Calculated properties

| Formula | Symmetry | Functional | Remark | Result | experimental value |
|---|---|---|---|---|---|
| CuAs$_{2}$O$_{4}$ | No. 135 | revPBE | it relaxed far from the starting structure; without LO-TO splitting | highest zone-center phonon frequency 736 cm-1 | highest zone-centre phonon = 810 cm⁻¹ (micro-Raman) |
| Ca$_{10}$Ge$_{16}$B$_{6}$O$_{51}$ | No. 32 | r²SCAN | - | volume 11.3 Å³/atom | - |
| CoB | Pnma | HSE06+D3 | - | volume 7.2 Å³/atom | volume = 7.86 Å³/atom (diffraction) |
| tetragonal TlInSe2 | I4/mcm | SCAN | - | volume 28.5 Å³/atom | volume = 27.90 Å³/atom (diffraction) |
| orthorhombic OsB2 | Pmmn | BEEF-vdW | - | elastic constant C33 745 GPa; elastic constant C44 199 GPa; elastic constant C66 191 GPa | - |
| zircon-type HoVO$_{4}$ | - | PBE | 4f levels left out | computed band gap 2.90 eV | band gap = 3.79 eV (optical absorption) |
| cubic CdSe | No. 216 | r2SCAN+D4 | - | bulk modulus 53 GPa | CdSe (P63mc): bulk modulus = 55 GPa |
| CsSbSe$_{2}$ | No. 14 | revPBE+D3 | - | computed least direct gap 1.52 eV | - |